Computed values

compound	space group	case	theory	minimum direct energy gap E$_g$ from HSE06-based G₀W₀ [eV]	excess of the smallest direct quasiparticle bandgap over the fundamental one in one-shot GW from HSE06 [eV]	measured
Hg4CdTeS4	I-4	start: HSE06	G₀W₀@HSE06	0.78	0.00	-
K2 Pd1 Se2	Immm	start: HSE06	G₀W₀@HSE06	2.95	0.55	-
wurtzite indium(III) arsenide	-	start: HSE06	G₀W₀@HSE06	0.59	0.00	InAs (wurtzite, P63mc): band gap 0.44 eV (nanostructure, 300 K, polarized photocurrent spectroscopy)
Au1 Ga1 O2	R$\bar{3}$m	start: HSE06	G₀W₀@HSE06	3.21	1.76	-
cinnabar mercuric telluride	-	start: HSE06	G₀W₀@HSE06	1.32	0.25	HgTe (F-43m): band gap 0.0 eV (300 K)
Hg9Cd11Te4S16	P-4	start: HSE06	G₀W₀@HSE06	1.27	0.00	-
Ag2 Hg1 Se2 Sn1 Te2	C2	start: HSE06	G₀W₀@HSE06	0.57	0.00	-
chalcopyrite CdGeAs2	I-42d	start: HSE06	G₀W₀@HSE06	0.52	0.00	band gap 0.53 eV (0 K)
Ba2 Bi1 Ga1 O6	Fm$\bar{3}$m	start: HSE06	G₀W₀@HSE06	0.90	0.00	-
monoclinic silver monoxide	-	start: HSE06	G₀W₀@HSE06	1.24	0.26	-
Al1 Cu1 I4	I$\bar{4}$	start: HSE06	G₀W₀@HSE06	4.47	0.00	-
CaSnSe2	I41/amd	start: HSE06	G₀W₀@HSE06	1.22	0.03	-